Calculated properties

ordered Cd0.25Hg0.75S (No. 121); PBEsol; atomic volume: 25.3 Å3/atom
CsCl-type RuV, +3% biaxial strain in the (110) plane; TM; atomic volume: 13.7 Å3/atom; vs experiment: unstrained RuV (Pm-3m): volume 13.37 Å³/atom (diffraction)
cadmium mercury zinc selenide CdHg2Zn2Se5 (No. 119); MACE-MPA-0 (machine-learned potential); min. optical phonon freq. at Γ (imag. as negative): 22.09 cm-1
V-Ni compound V2Ni (No. 12); r2SCAN; density of states within about 0.4 eV of the Fermi energy: 0.998 states/eV per atom; maximum zone-centre vibrational frequency of the computational cell: 329.9 cm-1
Ti-Ta-Mo compound Ti2Ta5Mo (No. 139); PBEsol; bulk modulus K: 190 GPa
Cd5Mg2STe6 (No. 160), +2.4% biaxial strain in the (0001) plane, other dimensions held; B3LYP+SOC; theoretical E_gap: 1.05 eV
Sc3GeSe2 (No. 71), +3% uniaxial strain along [100], other dimensions held; HSE12 (remark: without LO-TO splitting); highest Γ-point phonon frequency: 263 cm-1
Mo-W compound Mo5W (No. 123); HISS (remark: doubtful); density of states within about 0.2 eV of the Fermi energy: 0.399 states/eV per atom
tin monosulfide (No. 156), +0.75% biaxial strain in the (0001) plane; rev-vdW-DF2 (remark: doubtful: it relaxed to a cell whose proportions differ from the given one's by over 8%); atomic volume: 27.5 Å3/atom; vs experiment: unstrained SnS (Pnma): volume 24.31 Å³/atom (diffraction)
zirconium nitride Zr2N (No. 162); r2SCAN; volumetric mass density: 6.793 g/cc; mean NN distance: 2.280 Å; a: 5.654 Å; cell length c: 5.204 Å; ⟨d⟩ from the N site to its 6 NNs: 2.285 Å
ordered AlP0.5Sb0.5 (No. 12); PBEsol (remark: without LO-TO splitting); highest Γ-point phonon frequency: 311 cm-1
ordered W0.5Mo0.5S2 (No. 38); optB88-vdW; theoretical minimum direct band gap: 1.634 eV; vs experiment: W0.5Mo0.5S2 (alloy, P63/mmc): smallest direct gap 1.92 eV (80 K, reflectance)